First-principles data

TiSi₂N₄ [I4̄2d] / GGA-PBEsol / calculated smallest valence-to-conduction band gap at the same k-point: 2.061 eV
Sn2PtS4Se2, sheet / HSE06@PBE / calculated smallest valence-to-conduction band gap at the same k-point: 2.384 eV
WMoS2Se2 [P-6m2], -3.6% biaxial strain in the (0001) plane / HSE06@PBE / calculated smallest valence-to-conduction band gap at the same k-point: 1.987 eV [measured: WMoS2Se2 (alloy, P63/mmc): optical gap = 1.74 eV (nanostructure, UV-Vis absorbance)]
NaLaZr₂O₆ [Fm3̄m] / PBE0@PBE / calculated smallest valence-to-conduction band gap at the same k-point: 5.462 eV
ZnHgS₂ [P4̄m2], ε_[100] = +1.5%, uniaxial / GW (G0W0@PBE) / calculated smallest valence-to-conduction band gap at the same k-point: 1.125 eV
Ba₂ZrTiO₆ [I4/mmm] / r²SCAN / calculated smallest valence-to-conduction band gap at the same k-point: 2.812 eV
NaLiSe₂ [P6₃/mmc] / HSE06@PBE / calculated smallest valence-to-conduction band gap at the same k-point: 1.391 eV
ZrO2 [P42/nmc], +1.5% biaxial strain in the (001) plane / PBE0@PBE / calculated smallest valence-to-conduction band gap at the same k-point: 6.617 eV [measured: ZrO2 (tetragonal, P42/nmc): smallest direct gap = 5.87 eV (film, nanostructure, 5 nm layers in Al2O3 nanolaminate, Al2O3 absorption subtracted, optical transmission and reflection)]
AlIn₂GaO₆ [R3] / GGA-PBE / calculated smallest valence-to-conduction band gap at the same k-point: 1.973 eV
HfC [P6₃mc] / HSE06@PBE / calculated smallest valence-to-conduction band gap at the same k-point: 1.635 eV
cristobalite-type BAsO₄ / LDA / calculated smallest valence-to-conduction band gap at the same k-point: 5.398 eV
Tl₂SnPbI₆ [P4/m], at the lattice parameters of Cs₂SnPbI₆ / optB88-vdW / calculated smallest valence-to-conduction band gap at the same k-point: 1.315 eV
PbSiP₂ [R3m] / HSE06 / calculated smallest valence-to-conduction band gap at the same k-point: 1.294 eV
Sr₂ZrSnO₆ [I4/m] / PBE0@PBE / calculated smallest valence-to-conduction band gap at the same k-point: 6.785 eV
W3MoO8 [P-6m2] / rVV10 / calculated smallest valence-to-conduction band gap at the same k-point: 1.109 eV
BN, 2D form, -1.2% uniaxial strain along the shortest lattice vector / HSEsol / calculated smallest valence-to-conduction band gap at the same k-point: 6.104 eV
Sb₂SeTe₂, 2D form, biaxial strain ε_∥ = +0.5% / HSE06@PBE / calculated smallest valence-to-conduction band gap at the same k-point: 1.196 eV
ZrCl₄ [P2/c], under biaxial strain of +2.4% in the (010) plane, other dimensions fixed / HSE06@PBE / calculated smallest valence-to-conduction band gap at the same k-point: 5.274 eV
4H-ZnS [P63mc], started as P63mc (form 2) / PBE0@PBE / calculated smallest valence-to-conduction band gap at the same k-point: 4.217 eV [measured: band gap = 3.85 eV (4H)]
cubic RuSe₂ / LDA (remark: doubtful: the gap is so narrow that the bands may be crossed or inverted) / calculated smallest valence-to-conduction band gap at the same k-point: 0.495 eV
berlinite (AlPO₄) / PBE+D3 / calculated smallest valence-to-conduction band gap at the same k-point: 6.013 eV
HfZrP₂Br₂, 2D form / GGA-PBE / calculated smallest valence-to-conduction band gap at the same k-point: 2.090 eV
MgZnGe₂O₆ [R3], (0001) in-plane biaxial strain of +2% / HSE06@PBE / calculated smallest valence-to-conduction band gap at the same k-point: 4.544 eV
Zn₂ZrTiO₆ [C2/m], under biaxial strain of +2% in the (001) plane, other dimensions fixed / HSEsol / calculated smallest valence-to-conduction band gap at the same k-point: 4.072 eV